r²SCAN predicts that monoclinic rubidium potassium copper arsenide Rb₃KCu₂As₂ (Pm) (on the lattice of Rb3KCu2P2) has a theoretical minimum vertical band gap of 1.376 eV.

MVS gives monoclinic C₂₀H₁₂Cl₂N₄O₄ (Cc) a theoretical minimum vertical band gap of 1.680 eV.

GGA-PBEsol gives monoclinic Au₃PTe₂S₂ (Pc) (on the lattice of Ag3PTe2S2) a theoretical minimum vertical band gap of 0.424 eV.

r²SCAN predicts that trigonal CsNO₂ (P3₁21) has a theoretical minimum vertical band gap of 2.891 eV.

GW (G0W0@HSE06) gives orthorhombic CO₂ (Pbcn) (at 6 GPa) a theoretical minimum vertical band gap of 10.88 eV.

evGW0@r²SCAN gives TiSeHBr (R3m) (on the lattice of HfSeHBr) a theoretical minimum vertical band gap of 2.297 eV.

HSE06+D3(BJ) gives monoclinic indium selenide In₂Se₅ (Cc) a theoretical minimum vertical band gap of 2.006 eV.

HSE predicts that rhombohedral CdH₁₂TeO₉ (R3) (at 3 GPa) has a theoretical minimum vertical band gap of 5.968 eV.

HSE gives Si2CO6 (C2) (+0.5% biaxial strain in the (001) plane) a theoretical minimum vertical band gap of 8.296 eV.

HSE predicts that ZrMnO4 (P21/c) (at 1.5 GPa) has a theoretical minimum vertical band gap of 2.399 eV and a maximum local spin moment of 2.934 μB.

rVV10 predicts that monoclinic C₁₆H₁₁BrO (P2₁/c) has a theoretical minimum vertical band gap of 1.844 eV.

rVV10 predicts that monoclinic C₁₆H₆Cl₂N₄ (P2₁/c) (at 1.5 GPa) has a theoretical minimum vertical band gap of 1.500 eV.

In experiments on MgTiO3 (R-3), the band gap is 3.7 eV (298 K). GGA-PBEsol gives orthorhombic magnesium titanium oxide MgTiO₃ (Cmcm) a theoretical minimum vertical band gap of 2.163 eV.

r²SCANh predicts that monoclinic magnesium zirconium titanium nitride Mg₂ZrTiN₄ (P2/m) has a theoretical minimum vertical band gap of 1.527 eV.

WC predicts that BeZn3Se2Te2 (Pmm2) has a theoretical minimum vertical band gap of 1.293 eV.

DD-r²SCANH+SOC predicts that hexagonal SiHBr₃ (P6₃) (at 2 GPa) has a theoretical minimum vertical band gap of 7.402 eV.

LDA predicts that tetragonal lead zinc selenide PbZnSe₂ (I4̄2d) has a theoretical minimum vertical band gap of 1.024 eV.

LDA predicts that BiInSe3 (R3m) has a theoretical minimum vertical band gap of 0.879 eV.

HSE predicts that triclinic MgHgZn₂Te₂Se₂ (P1) has a theoretical minimum vertical band gap of 1.691 eV and a harmonic average of the effective mass of holes over crystal directions of 0.300 m_0.

In the lab, Ta2O5 (Amm2) shows a band gap of 4.0 eV (powder, diffuse reflectance). HSE predicts that B-Ta₂O₅ (C2/c) has a theoretical minimum vertical band gap of 4.853 eV and a harmonic average of the effective mass of holes over crystal directions of 3.590 m_0.

r²SCANh gives monoclinic zirconium titanium platinum sulfide Zr₂TiPtS₈ (P2/m) a theoretical minimum vertical band gap of 1.497 eV.

BEEF-vdW gives cubic BaMgLaTaO₆ (F4̄3m) a theoretical minimum vertical band gap of 2.734 eV.

HSE gives tetragonal AgCuCdSiTe₄ (I4̄) (-0.8% biaxial strain in the (001) plane) a theoretical minimum vertical band gap of 1.193 eV, a ΔE vs. the undeformed cell of 0.631 meV per atom and a mean in-plane stress σ_∥ (positive = tensile) of -0.426 GPa.

SCAN0 gives cubic SiSn (F4̄3m) (+0.75% biaxial strain in the (111) plane) a theoretical minimum vertical band gap of 2.163 eV, a ΔE vs. the undeformed cell of 1.568 meV per atom and a mean in-plane stress σ_∥ (positive = tensile) of 1.252 GPa.